Within SOGGA, K2SrCr2O8 (R-3m) is found to have a volume of 14.7 Å^3/atom.
Within PBEsol, ordered Mg0.25Cd0.25Zn0.5Te (No. 160) is found to have a volume of 30.8 Å^3/atom.
Within PBEsol, NiRb2Cl5 (No. 107) is found to have a volume of 28.2 Å^3/atom.
AgIrMoW (No. 51) was studied in PBEsol, where its volume equals 15.1 Å^3/atom.
Nb4V2Mo3 (P-3m1) was studied in PET-OMat-S (machine-learned potential), where its volume equals 16.4 Å^3/atom.
PdRh2Mg6 (No. 164) was studied in PET-OMAD-S (machine-learned potential), where its volume equals 16.6 Å^3/atom.
Within r²SCAN, M-type LuTaO4 (C2/c) is found to have a volume of 11.9 Å^3/atom. Experiment gives LuTaO4 (P2/c) a volume of 11.92 Å³/atom (diffraction).
Within rev-vdW-DF2, HgSnBi2 (R-3m) is found to have a volume of 31.8 Å^3/atom.
SnInZn8Cu10 (No. 139) was studied in HSE06, where its volume equals 13.9 Å^3/atom.
Within PET-OMat-S (machine-learned potential), FeV2S4 (No. 12) is found to have a volume of 14.4 Å^3/atom.
Within HSE06, BaCaAg2Te2F2 (P4mm) is found to have a volume of 23.2 Å^3/atom.
In4AuAg3Nb4 (No. 44) was studied in HSE06, where its volume equals 18.8 Å^3/atom.
Within PET-MAD-S 1.6 (machine-learned potential), ordered Ba1.5Sr0.5Zn4AlSn3 (No. 42) is found to have a volume of 24.3 Å^3/atom.
Hf2NbAg (P4/mmm) was studied in PBEsol, where its volume equals 19.2 Å^3/atom.
LaNiGe (P63/mmc) was studied in r²SCAN, where its volume equals 21.3 Å^3/atom.
Within GFN1-xTB (tight binding), Ti3NbS8 (P-3m1) (remark: doubtful: it relaxed to a cell whose proportions differ from the given one's by over 8%) is found to have a volume of 16.6 Å^3/atom.
Within PBEsol, Ru2LaGeSi (No. 107) is found to have a volume of 17.8 Å^3/atom.
Ag8VTi5 (No. 65) was studied in PBEsol (remark: not the ground state), where its volume equals 16.3 Å^3/atom.
Zn2Fe (No. 141) was studied in PBEsol, where its volume equals 12.5 Å^3/atom.
Within PET-MAD-S 1.6 (machine-learned potential), Cu5Rh (No. 123) is found to have a volume of 11.9 Å^3/atom.
Au2In6Sn (P-3m1) was studied in PBEsol, where its volume equals 25.3 Å^3/atom.
Within EAM (force field), Ti4TaAl5 (P2/m) is found to have a volume of 17.5 Å^3/atom.
In2Pt8Ni5Fe (No. 69) was studied in r²SCAN, where its volume equals 14.3 Å^3/atom.
Within PET-OMat-S (machine-learned potential), Cu4BaP2 (No. 12) is found to have a volume of 17.6 Å^3/atom.
Rh4Pd (Immm) was studied in PET-OMat-S (machine-learned potential), where its volume equals 14.3 Å^3/atom.
Within MACE-MPA-0+D3(BJ) (machine-learned potential), cristobalite-type germanium dioxide (No. 92) is found to have a volume of 14.9 Å^3/atom. Experimentally, GeO2 (P42/mnm) has a volume of 9.22 Å³/atom (diffraction).
Within PET-OMAD-S (machine-learned potential), Si2GeSn (Fmm2) is found to have a volume of 25.3 Å^3/atom.
Within PBEsol, In2Hf4BN (No. 164) is found to have a volume of 17.5 Å^3/atom.
ordered In0.75Ga0.25Se (No. 221) was studied in HSE06, where its volume equals 24.2 Å^3/atom.
ordered In0.8Al0.2As0.6Sb0.4 (No. 160) was studied in r²SCAN, where its volume equals 29.9 Å^3/atom.
Within r²SCAN, PtCo3Ti4 (No. 12) (remark: doubtful) is found to have a volume of 14.0 Å^3/atom.
Zn5Sc6Si (No. 65) was studied in MACE-MPA-0 (machine-learned potential), where its volume equals 18.3 Å^3/atom.